DFT results

BaPtBiO6 (P312), neutral O vacancy, 27-atom cell; OFR2; density of states N(E) averaged over approximately E_F ± 0.4 eV 0.524 states/eV per atom
RbMgBi (P4/nmm, tetragonal), point defect Se(Bi), substituted fraction x = 1/8; HSE06 (remark: doubtful: it includes the strain energy of another functional's geometry); energy of substitution -0.55 eV
Y2Pt6Al, film with its surfaces parallel to the (001) planes, film thickness ~12 Å, plane indexed on the ordered lattice; HSE06; theoretical band gap E_g 0.00 eV
B5PAs2Sb2 (Imm2, orthorhombic), neutral point defect V(Sb) (site 1 of 2), 50-site supercell, all Δμ = 0 relative to the elemental phases; N12 (remark: doubtful: it includes the strain energy of another functional's geometry); E_f 4.82 eV
Ir4Cu3Pd (C222, orthorhombic); HSE06; theoretical band gap E_g 0.00 eV
AgAsO3 (R-3, rhombohedral); MACE-MPA-0+D3(BJ) (machine-learned potential); enthalpy of formation -1.04 eV/atom
GdSi (Pnma), (010) surface, 5.8 Å film; SevenNet-l3i5 (machine-learned potential); surface energy γ 1.02 J/m^2
ZrTaIr2 (P4/mmm), (110) surface, 6.3 Å film; PBEsol; surface energy γ 2.57 J/m^2
InGa5Al2As8 (R3m), Pb substituting for Al (site 1 of 2), 1 in 6; r²SCAN; energy of substitution 2.14 eV
HfZr3CN3 (Pm-3m); optPBE-vdW; density of states N(E) averaged over approximately E_F ± 0.4 eV 0.314 states/eV per atom
LuSn2 (Cmcm, orthorhombic), (001)-oriented surface, d_slab = 8.5 Å; r²SCAN+SOC; surface energy γ 0.92 J/m^2
B3 ZnO, point defect Ni(Zn), substituted fraction x = 1/27; r²SCAN+rVV10 (remark: doubtful: the run may have ended in a false, metastable or unconverged electronic or spin state); total magnetization of the cell 2.074 μ_B; largest atomic spin magnetic moment 1.646 μ_B
PdAuIn4 (P4/mmm); LDA; density of states N(E) averaged over approximately E_F ± 0.2 eV 0.353 states/eV per atom
Ca2Ag (P-62m), (10-10) surface, 7.1 Å film; PBEsol; surface energy γ 0.60 J/m^2
Ni4BC (I422, tetragonal); LDA (remark: doubtful: it includes the strain energy of another functional's geometry); ΔH_mix relative to Ni2B (I4/mcm) and Ni2C (I4/mcm) -5.762 meV atom⁻¹
Mg3Sc2SiO8 (Cm, monoclinic); TPSS (remark: doubtful: it includes the strain energy of another functional's geometry); enthalpy of formation -3.05 eV/atom
In3GaAl3N7 (R3m, rhombohedral), point defect C(N) (site 3 of 7), substituted fraction x = 1/21; HSE06 (remark: doubtful); theoretical widest gap in the density of states around E_F 1.524 eV; total magnetization of the cell 0.000 μ_B; largest atomic spin magnetic moment 0.105 μ_B
Na2AgPO4 (I-42m, tetragonal), neutral point defect V(P), 32 atoms/cell; HSE06; theoretical widest gap in the density of states around E_F 1.303 eV; theoretical ε(lowest unoccupied) − ε(highest occupied) 1.079 eV; total magnetization of the cell 1 μ_B; largest atomic spin magnetic moment 0.412 μ_B
Cu2CoBr4 (I-42m), (101) surface, 14.8 Å film; HISS; ionization potential 7.15 eV
Y2Zn2In (P4/mbm, tetragonal), point defect Lu(Y), substituted fraction x = 1/12; r²SCAN+D3(BJ); density of states N(E) averaged over approximately E_F ± 0.4 eV 0.652 states/eV per atom
Ti2NbMo3N6 (R3, rhombohedral), point defect B(N) (site 1 of 2), substituted fraction x = 1/24; HSE06; density of states N(E) averaged over approximately E_F ± 0.4 eV 0.249 states/eV per atom
Y2ScN3 (Cmc21, orthorhombic); LDA (remark: doubtful: it includes the strain energy of another functional's geometry); enthalpy of formation -1.98 eV/atom
YScCSe (P63mc, hexagonal); HSE06; density of states N(E) averaged over approximately E_F ± 0.4 eV 0.021 states/eV per atom
In4SiGeS10 (P1); PET-OMat-S (machine-learned potential); polycrystalline transverse sound velocity 1.875 km/s; Debye temperature (elastic) 200.7 K
Hf2ZrTiO2 (C2/m, monoclinic); r²SCAN; density of states N(E) averaged over approximately E_F ± 0.4 eV 0.291 states/eV per atom; ΔH_mix relative to HfTiO (P2/m) and HfZrO (P2/m) 27.24 meV atom⁻¹
Ag4Cu (Pmmm), (110) surface, 9.1 Å film; r²SCAN (remark: doubtful); density of states N(E) averaged over approximately E_F ± 0.2 eV 0.339 states/eV per atom
Rb2ReBr6 (Fm-3m), (111) surface, 12.1 Å film; HISS (remark: not the ground state); theoretical band gap E_g 3.69 eV
body-centered cubic Ta, point defect Y(Ta), substituted fraction x = 1/32; PET-OMat-S (machine-learned potential); energy of substitution 1.91 eV
O3-NaTiS2 (R-3m, rhombohedral), (11-20)-oriented surface, d_slab = 13.9 Å; LDA; electron work function 3.90 eV
2H-MoTe2 (P63/mmc, hexagonal); r²SCAN+rVV10; a 3.542 Å; cell length c 14.18 Å [measured: a = 3.521, c = 13.966 Å (2H, XRD)]
TiTaNi2Si2 (Amm2, orthorhombic), (010)-oriented surface, d_slab = 5.9 Å; PBEsol; electron work function 4.60 eV
In2S2Se (R-3m); PBEsol (remark: doubtful: it includes the strain energy of another functional's geometry); enthalpy of formation -0.54 eV/atom